Simulation summary

rVV10 gives InBi4Se7 [P-3m1] ((0001) in-plane biaxial strain of -2%) a volume of 29.0 Å3/atom.
EAM (force field) predicts that TiCo4Cu [F-43m] has a VRH shear modulus G of 61.51 GPa, an E_Hill of 162.5 GPa, a single-crystal elastic constant C11 of 214.2 GPa, a single-crystal elastic constant C12 of 119.9 GPa, a single-crystal elastic constant C44 of 73.49 GPa and a Voigt-Reuss-Hill Poisson ratio ν_VRH of 0.321.
PET-OMAD-S (machine-learned potential) predicts that InAl5Sb6 [Pm] (-1% biaxial strain in the (001) plane) has an E_strained − E_unstrained of 2.004 meV atom⁻¹ and a mean in-plane stress σ_∥ (positive = tensile) of -1.094 GPa.
In experiments on Fe (Im-3m), the volume is 11.84 Å³/atom (diffraction). PBEsol gives hcp Fe [P6_3/mmc] a volume of 9.8 Å3/atom.
rev-vdW-DF2 gives Sn [R-3m] a mean density of states in a window of roughly ±0.2 eV centred on E_F of 0.565 states/eV per atom and a Fermi velocity averaged over the Fermi surface of 11.93 10⁵ m/s.
r2SCAN predicts that Sn4GePb3 [P3m1] has a calculated E_gap of 0.00 eV.
r2SCAN gives NiCdF6 [R-3] (-1% strain applied along the [0001] axis) (remark: doubtful) a hole conductivity effective mass (directional harmonic mean) of 4.288 m₀.
HSE06 predicts that TiRhCo2 [P4/mmm] (remark: doubtful: a missing or small moment may come from starting with too little spin, or none) has a mean density of states in a window of roughly ±0.2 eV centred on E_F of 0.476 states/eV per atom and a Fermi velocity averaged over the Fermi surface of 5.381 10⁵ m/s.
PBEsol+DMFT gives CrRuFe2P4 [Pm] a largest long-lived d-shell local moment in the paramagnetic state of 0.903 Bohr magnetons, a maximum instantaneous local moment of a d shell of 2.095 Bohr magnetons and a quasiparticle mass enhancement factor m*/m_b of 1.751.
HSE06 predicts that NbAg2 [P6/mmm] has a heat of formation of 0.30 eV atom⁻¹.
WC predicts that CSi5 [R32] has a calculated smallest valence-to-conduction band gap at the same k-point of 0.873 eV.
HSE06 gives K2InBiI6 [R3] a volume of 48.2 Å3/atom.
RPA@r2SCAN predicts that Ti2RuNi2Si5 [P4mm] has a relative energy vs. P4/mmm ordering of -4.525 meV atom⁻¹.
r2SCAN gives RuPt2NiAl4 [Cmmm] a cell parameter a of 5.738 Å, a cell length b of 12.15 Å, a unit cell dimension c of 3.070 Å, a ρ_calc of 10.20 g/cm^3, an average nearest-neighbor distance of 2.554 Å and a shortest Ru nearest-neighbour distance of 2.553 Å.
Stillinger-Weber (force field) predicts that ordered Hg0.8Zn0.2Se0.2Te0.8 [I-4m2] has a volume of 31.4 Å3/atom.
LDA predicts that Pt3Ni5Ge3Si5 [Cm] (under an applied pressure of 9 GPa) has a volume of 12.7 Å3/atom.
MACE-MPA-0 (machine-learned potential) predicts that RuCo4Al5 [Cmmm] has a bulk elastic modulus of 190 GPa.
HSE06 gives LaRhAuGa2 [P4/nmm] a heat of formation of -0.83 eV atom⁻¹.
TM gives Sc3VRu4 [R-3m] (remark: doubtful: it includes the strain energy of another functional's geometry) a heat of formation of -0.46 eV atom⁻¹.
PET-OMat-S (machine-learned potential) gives Mn8Al [I4/mmm] a heat of formation of -0.06 eV atom⁻¹.
BEEF-vdW gives ordered PbPtS0.5Se1.5 [P4mm] (remark: without LO-TO splitting) an ω_max(Γ) of 288 cm⁻¹.
SCAN gives CuCd2InS4 [Cm] a volume of 23.1 Å3/atom.
r2SCAN predicts that KPtF3 [Pm-3m] has a heat of formation of -1.75 eV atom⁻¹.
LDA (VWN) gives CaZnSb2 [I4/mmm] a calculated E_gap of 0.00 eV.